(0001)-oriented Ti2V4W3 surface in P-3m1, no. 164, slab thickness = 8.0 Å by GGA-PBEsol -> surface energy 3.2 J/m^2
Ti12InSn3 in Pmmm, no. 47, neutral point defect V_Ti (site 4 of 5), pure-element reservoirs, 32-atom supercell by r²SCAN -> E_f 1.8 eV
(100)-oriented Pb4SnS5 surface in I4/m, no. 87, slab thickness = 18.6 Å by HISS+SOC (remark: doubtful: the cells may differ in a second way, such as a distortion that only some of them made, so their differences needn't come from the stated change) -> calculated band gap 1.4 eV [expt.: bulk Pb0.8Sn0.2S (alloy, Pnma): band gap = 1.22 eV (295 K, diffuse reflectance)]
triiron silicide in Fm-3m, no. 225 by HSE06 -> DOS within ~0.4 eV of E_F 0.536 states/eV per atom, electron spin polarization in an energy window around E_F -54.43 %, largest atomic spin magnetic moment 2.799 Bohr magnetons [expt.: ordered moment = 2.3 μB (DO3, for Fe, B site, neutron diffraction)]
La4CoBiSb in Amm2, no. 38 by GGA-PBEsol -> E_f -0.7 eV/atom
Ni2H in P-3m1, no. 164 by r²SCAN -> DOS within ~0.2 eV of E_F 1.161 states/eV per atom, ⟨v_F⟩ 2.184 10⁵ m/s, electron spin polarization in an energy window around E_F -68.82 %, largest atomic spin magnetic moment 0.390 Bohr magnetons
(100)-oriented BaMgAl2Si surface in Imm2, no. 44, slab thickness = 9.0 Å by HISS -> workfunction 3.0 eV
CdZnO2 in I-42d, no. 122, neutral point defect O_i, pure-element reservoirs, 32-atom supercell by SCAN+rVV10 (remark: doubtful: it includes the strain energy of another functional's geometry) -> E_f 1.4 eV
Sn3GeO8 in Cm, no. 8, neutral point defect Ge_i, cell size N_atoms = 36 by rVV10 (remark: doubtful: a label or description may not fit the structure that was computed) -> total magnetic moment per cell 0.001 Bohr magnetons, largest atomic spin magnetic moment 0.001 Bohr magnetons
SnSi15 in P3m1, no. 156 by LDA -> DOS within ~0.4 eV of E_F 0.079 states/eV per atom
BaLaNiO4 in Cmcm, no. 63 by GGA-PBEsol -> E_f -2.4 eV/atom
Na2Li2HfO4 in C2/m, (001) surface, 12.2 Å film by r²SCAN (remark: doubtful: two programs disagree under PBEsol) -> calculated minimum direct band gap 3.634 eV
BaSr8As6 in R-3, no. 148, neutral point defect As_i, cell size N_atoms = 30 by HSE06 -> calculated widest band gap in the vicinity of the Fermi level 0.745 eV, calculated occupied-unoccupied gap 0.141 eV, total magnetic moment per cell 1 Bohr magnetons, largest atomic spin magnetic moment 0.238 Bohr magnetons
V2Sn2SSe7 in Cm, no. 8, point defect P_Se (site 5 of 7), 7.14% P substitution by rVV10 -> DOS within ~0.4 eV of E_F 0.475 states/eV per atom, electron spin polarization in an energy window around E_F 13.79 %, total magnetic moment per cell 0.942 Bohr magnetons, largest atomic spin magnetic moment 0.724 Bohr magnetons
BaSr4Ca in P4/mmm, (110) surface, 6.7 Å film by GGA-PBEsol (remark: doubtful: the cells may differ in a second way, such as a distortion that only some of them made, so their differences needn't come from the stated change) -> surface energy 0.4 J/m^2
In3Al2N3P2 in Cm, no. 8, point defect Pb_In (site 2 of 3), site fraction 1/9 by WC (remark: doubtful: it includes the strain energy of another functional's geometry) -> energy of substitution 1.8 eV